First-principles data

Q: What does r²SCAN+rVV10 give for rhombohedral Si$_{2}$O$_{3}$Br$_{2}$ [R3]?
A: The average volume per atom is 20.5 A^3/atom.

Task: estimate the DFT-r2SCAN result for tetragonal spinel CuCr$_{2}$O$_{4}$.
Answer: average volume per atom 10.0 A^3/atom
Experimentally, it has a volume of 10.10 Å³/atom (293 K, diffraction).

Q: What does DFT-PBE give for triclinic Si$_{3}$B$_{3}$O$_{9}$(BO$_{3}$) [P1]?
A: The average volume per atom is 27.5 A^3/atom.

Q: What does DFT-r2SCAN give for triclinic Li$_{3}$Cu$_{3}$V$_{2}$O$_{8}$ [P1]?
A: The average volume per atom is 10.9 A^3/atom.

Q: What does DFT-r2SCAN give for Ce2ZrO6 [P21/m]?
A: The average volume per atom is 12.7 A^3/atom.

Q: What does r²SCAN+U give for KBaMnO4 [Pnma]?
A: The average volume per atom is 16.6 A^3/atom.

Q: What does DFT-r2SCAN give for cubic Fe$_{2}$GeO$_{4}$ [Fd-3m]?
A: The average volume per atom is 10.5 A^3/atom.
Experimentally, Fe2GeO4 (Fd-3m) has a volume of 10.63 Å³/atom (diffraction).

Q: What does r²SCAN+rVV10 give for cubic CsRbPa$_{2}$S$_{6}$ [Fm-3m]?
A: The average volume per atom is 29.0 A^3/atom.

Task: estimate the r²SCAN+U result for ScCrVO7 [P1].
Answer: average volume per atom 14.6 A^3/atom

Task: estimate the r²SCAN+U result for orthorhombic LiV$_{2}$O$_{5}$ [Pmn2$_{1}$].
Answer: average volume per atom 11.8 A^3/atom
In the lab, LiV2O5 (Cmcm) shows a volume of 12.53 Å³/atom (diffraction).

Task: estimate the DFT-r2SCAN result for cubic Na$_{3}$TlBr$_{4}$ [Pm-3m].
Answer: average volume per atom 30.4 A^3/atom

Q: What does DFT-r2SCAN give for SrRh2Sb2 [P4/nmm]?
A: The average volume per atom is 22.1 A^3/atom.